{"formula": "C₂GeSi₁₃", "sg": "Cm, no. 8", "case": "In_Si defect (site 1 of 10), 1 out of 26", "xc": "MGGAC", "DOS within ~0.4 eV of EF [states/eV per atom]": 0.090}
{"formula": "Ni₅Pt₃", "sg": "Cmmm, no. 65", "case": "neutral V_Pt defect (next to 10 Ni and 2 Pt), 32-atom supercell", "xc": "hybrid DFT (HSE06)", "net μ_spin per cell [μ_B]": 25.36, "maximum site-projected spin moment [μ_B]": 1.318}
{"formula": "Ga4N3P", "sg": "I-42m", "case": "neutral P-on-N antisite (site 2 of 2), 32-atom cell", "xc": "hybrid DFT (HSE06)", "theoretical maximum gap around the Fermi energy [eV]": 0.543, "theoretical occupied-unoccupied gap [eV]": 0.543}
{"formula": "AuAg", "sg": "P-6m2", "xc": "DFT (r2SCAN)", "cell volume per atom [Å3/atom]": 17}
{"formula": "GeIn₂", "sg": "Fm-3m, no. 225", "case": "(110) slab, 4.8 Å thick layer", "xc": "DFT (r2SCAN)", "distance between the top and bottom atomic planes of the slab [Å]": 2.707}
{"formula": "AgAlZr", "sg": "P-6m2, no. 187", "case": "(11-20) slab, 9.0 Å thick layer", "xc": "hybrid DFT (HSE06)", "remark": "doubtful: it includes the strain energy of another functional's geometry", "surface formation energy [J m⁻²]": 1.7}
{"formula": "C₈MoNbZr₆", "sg": "C2/m, no. 12", "case": "neutral V_Zr defect (site 2 of 3), 48-atom supercell", "xc": "DFT (r2SCAN)", "DOS within ~0.4 eV of EF [states/eV per atom]": 0.289}
{"formula": "perovskite IrO₃Sr", "case": "(100) slab, 11.2 Å thick layer", "xc": "hybrid DFT (HSE06)", "remark": "doubtful: the cells may differ in a second way, such as a distortion that only some of them made, so their differences needn't come from the stated change", "WF [eV]": 5.4, "experimental value": "IrO3Sr (orthorhombic perovskite, Pnma): work function = 5.3 eV (film, XPS secondary electron cut-off)"}